| Crystal | Space group | Case | Theory | Remark | Result | expt. |
|---|---|---|---|---|---|---|
| TlAg₇P₈O₂₈ | #1 | - | r2SCAN meta-GGA | - | density 4.92 g/cm³; energy above competing phases 13 meV/atom; cohesive energy 4.53 eV/atom | - |
| CuHf₄Si₄ (112̄) surface | #12 | - | RPBE | - | adsorption energy of whole N2 in RPBE -0.37 eV | - |
| Pt₇Er | #225 | - | r2SCAN meta-GGA | - | density 19.83 g/cm³; energy above competing phases 21 meV/atom; states at Fermi level 1.09 per eV per atom | - |
| PdMgLiSb | #216 | - | r2SCAN meta-GGA | - | density 6.09 g/cm³; energy above competing phases 204 meV/atom; cohesive energy 2.98 eV/atom; states at Fermi level 0.08 per eV per atom | - |
| MgFeSiO4 | Pnma | - | r2SCAN+U | - | density 3.81 g/cm³; energy above competing phases 0 meV/atom | - |
| Ta₁₂CuAg₃O₃₂ | #3 | spin polarisation off | HSE06 hybrid DFT | - | formation energy -2.58 eV per atom | - |
| NbCuO₃ | #12 | - | r2SCAN meta-GGA | - | volume 14.4 Å³ per atom | volume 13.54 Å³/atom (diffraction) |
| InZn₂AgO₄ (110) surface | #121 | - | r2SCAN meta-GGA | - | ionization energy 6.18 eV | - |
| BeAlSiO₅H (010) surface | #14 | - | r2SCAN meta-GGA | - | surface energy 0.72 J/m² | - |
| ordered Sn₀.₇₅Ge₀.₂₅O₂ | #71 | - | rev-vdW-DF2 | - | magnetic moment 0.00 μB per atom | - |
| Ni₃ZrSi₂ (113̄) surface | #12 | - | r2SCAN meta-GGA | on (11−3), with the saddle 0.61 eV below the gas | barrier to splitting gaseous H2O in r2SCAN 0.00 eV | - |
| Zr₁₆C | #164 | spin polarisation off | r2SCAN meta-GGA | - | density 6.37 g/cm³; cohesive energy 5.90 eV/atom; states at Fermi level 0.626 per eV per atom | - |
| GdNa₂KBr₆ | #4 | - | an estimate of Ce³⁺'s light (r2SCAN+U ΔSCF and a learned potential's force constants) | - | estimated Stokes shift of Ce³⁺ 0.10 eV; estimated width of each of Ce³⁺'s two emission bands at 300 K 120 meV | - |
| ZnSiBiSb | #160 | - | r2SCAN+rVV10 | - | volume 28.8 Å³ per atom | - |
| epsilon-SnAg₃ | #59 | - | r2SCAN+rVV10 | - | shear modulus 29 GPa; Young's modulus 80 GPa | Young's modulus 78.9 GPa (nanoindentation) |
| VCu₃Ba₂S₆ | #15 | - | r2SCAN meta-GGA | - | magnetic moment 0.00 μB per atom | - |
| GdCu3Al2 | Cmmm | - | r2SCAN meta-GGA | - | shear modulus 65 GPa; Young's modulus 162 GPa | - |
| Y₂CaTe₃ (101̄2) surface | #164 | - | r2SCAN+rVV10 | - | surface energy 0.53 J/m² | - |
| Ac₅Te₇ | #12 | - | r2SCAN+rVV10 | - | volume 40.1 Å³ per atom | - |
| GaSiSe | #166 | - | r2SCAN+D4 | - | volume 23.2 Å³ per atom | - |
| Ni₅Fe₄ (100) surface | #123 | - | r2SCAN meta-GGA | - | surface energy 2.57 J/m² | - |
| Ir8As23S | Pm | - | r2SCAN meta-GGA | - | largest atomic moment 0.23 μB; magnetisation 0.00 T; lead of parallel spins over the best other order -2 meV per magnetic atom | - |
| AgNi₂₃Co₈ | #123 | - | r2SCAN meta-GGA | - | formation energy 0.06 eV per atom | - |
| MnMgO₃ | #148 | - | r2SCAN+U | - | formation energy -2.39 eV per atom | - |
| TlY₃N | #221 | - | r2SCAN meta-GGA | - | magnetic moment 0.00 μB per atom | - |
| Ca2YNbO6 | P21/c | - | r2SCAN meta-GGA | - | density 4.55 g/cm³; energy above competing phases 10 meV/atom; cohesive energy 6.57 eV/atom | - |
| Ga₂Cd₅Se₈ | #119 | - | r2SCAN+rVV10 | - | magnetic moment 0.00 μB per atom | - |
| pseudobrookite TiFe₂O₅ | - | - | r2SCAN meta-GGA | - | volume 11.3 Å³ per atom | volume 11.32 Å³/atom (diffraction) |
| Ni₂Si₃ | #194 | dilute-limit Sc incorporation | r2SCAN meta-GGA | - | heat of solution of Sc on Si's site -0.73 eV; heat of solution of Sc on Si's site at saturation 1.40 eV; change of volume by one atom of Sc on Si's site 8.5 Å³; binding energy of Sc on Si's site with a vacancy 0.35 eV | - |
| ordered Ga₀.₇₅Al₀.₂₅Se | #186 | - | r2SCAN+D4 | - | volume 24.8 Å³ per atom | - |
| Mg2SeS | R-3m | (10-14) surface | r2SCAN meta-GGA | - | surface energy 0.43 J/m² | - |
| V₈Zn₁₆Bi₇LaO₄₈ | #1 | - | r2SCAN meta-GGA | - | shear modulus 34 GPa; Young's modulus 90 GPa | - |